First-principles data

When sodium hexafluorostannate (space group P4_2/mnm) is calculated with HSE06, the calculated least direct gap is 7.67 eV. When Fe2TcGa (space group Fm-3m) is calculated with r2SCAN, the density is 8.91 g/cm³, the energy above competing phases is 168 meV/atom, the cohesive energy is 4.60 eV/atom and the states at Fermi level is 0.55 per eV per atom. When LiAgAs2S4 (space group P1) is calculated with HSE06, the calculated band gap is 2.19 eV. When SrMnRuAs2 (space group P4/nmm) is calculated with r2SCAN, the formation energy is -0.84 eV/atom. We ran r2SCAN on tellurium trioxide (space group P6_322) (no spin) and found that its volume is 11.0 Å³/atom. Measurements on TeO3 (R-3c) find a volume of 11.35 Å³/atom (diffraction). We ran r2SCAN+U on LaMnSbO (space group P4/nmm) and found that its density is 6.22 g/cm³. We ran G₀W₀@HSE06 on chromium oxyhydroxide (space group Pmn2_1) (start: HSE06) and found that its band gap by G0W0 from HSE06 is 5.00 eV, its least direct gap within one spin by G0W0 from HSE06 is 5.16 eV, its splitting of the conduction edge between the spins by G0W0 from HSE06 is 0.00 eV and its splitting of the valence edge between the spins by G0W0 from HSE06 is 0.00 eV. As measured, CrO(OH) (phase not stated) has an optical gap of 3.0 eV (n-type inner layer of passive film on Cr, pH 8.5 buffer, photocurrent spectroscopy). We ran r2SCAN+D4 on WBI2Cl4 (space group Pmm2) and found that its volume is 30.6 Å³/atom.